Compound & Functional & Result & experimental value \\
\hline
chalcopyrite silver aluminum telluride & DD-r2SCANH with spin-orbit coupling & calculated E$_{gap}$ 2.2 eV & band gap = 2.35 eV \\
SrGa$_2$Te$_4$(010)/indium nitride (10$\bar{1}$0) heterojunction & r2SCAN+rVV10 with HSE06 band edges & barrier height for holes going from the film to the substrate 0.554 eV; barrier height for electrons going from the substrate to the film 0.716 eV & - \\